DFT results

Formula; Symmetry; Case; Functional; Result; experiment
orthorhombic ZrHfO4; Pmmn; strained +1.5% in shear between [010] and [100]; LDA; computed smallest direct gap 4.105 eV; -
orthorhombic Hg2Cd3S4Te; Imm2; -3% (100) biaxial strain; HISS+SOC; "computed smallest direct gap 0.998 eV; strain-induced change in total energy 13.83 meV atom⁻¹; mean in-plane stress σ∥ (positive = tensile) -2.738 GPa"; -
trigonal Se; -; -3% (10-10) biaxial strain; Hartree-Fock; computed smallest direct gap 8.284 eV; unstrained Se (P3221): smallest direct gap = 1.95 eV (at an unstated temperature)
PbZnSnS3; P3m1; on the lattice of PbCdSnS3; r2SCAN; computed smallest direct gap 0.735 eV; -